Formula & Symmetry & System & Theory & Result & experiment \\
\hline
orthorhombic Li$_{2}$Cu$_{2}$HfS$_{4}$ & No. 28 & - & DFT-PBE & ΔH$_{f}$ -1.0 eV per atom & - \\
orthorhombic RbPbBr$_{3}$ & No. 62 & - & DFT-HSE06 & calculated direct band gap 3.76 eV & - \\
Be2PN3 & Imm2 & - & DFT-r2SCAN & magnetic moment 0.0 μB/atom & - \\
MgScV2O6 & P1 & - & r²SCAN+U & calculated direct band gap 0.70 eV & - \\
tetragonal TiCl$_{2}$F & No. 131 & - & r²SCAN+rVV10 & mean atomic volume 20 Å³/atom & - \\
rhombohedral CaGa$_{2}$As$_{2}$ & No. 166 & - & DFT-PBE & mass density 4.62 g/cc; energy relative to competing phases -23 meV atom⁻¹; E$_{coh}$ per atom 3.26 eV per atom; density of states at the Fermi level 0.015 per eV per atom & CaGa2As2 (trigonal): density 4.793 g/cm³ (200 K, calculated from X-ray cell) \\
orthorhombic KAuSe$_{2}$ & No. 71 & - & DFT-HSE06 & calculated direct band gap 1.38 eV & - \\
HfZrN2 & R-3m & - & DFT-r2SCAN & mass density 10.45 g/cc; density of states at the Fermi level 0.31 per eV per atom & - \\
MgFeO(AsO4) & C2/c & - & DFT-r2SCAN & mass density 4.13 g/cc; energy relative to competing phases 48 meV atom⁻¹; E$_{coh}$ per atom 4.82 eV per atom & - \\
LuHfTaO6 & Pc & - & DFT-HSE06 & calculated direct band gap 5.60 eV & - \\
rhombohedral LiVF$_{3}$ & No. 161 & - & DFT-PBE & ΔH$_{f}$ -2.6 eV per atom & - \\
orthorhombic Ra$_{3}$AsAtI$_{2}$ & No. 47 & - & DFT-r2SCAN & mass density 5.53 g/cc & - \\
monoclinic KCr$_{3}$As$_{3}$ & No. 11 & nonmagnetic calculation & r²SCAN+rVV10 & ΔH$_{f}$ -0.2 eV per atom & - \\
orthorhombic CsAuHg & No. 63 & - & DFT-PBE & mass density 7.25 g/cc; energy relative to competing phases 44 meV atom⁻¹; E$_{coh}$ per atom 1.55 eV per atom & - \\
ScRu2C2 & Pbcm & - & DFT-r2SCAN & mass density 7.95 g/cc; energy relative to competing phases 316 meV atom⁻¹; E$_{coh}$ per atom 6.37 eV per atom; density of states at the Fermi level 0.50 per eV per atom & - \\
MnWO4 & I41/a & - & r²SCAN+U & mean atomic volume 12 Å³/atom & MnWO4 (P2/c): volume 11.58 Å³/atom (diffraction) \\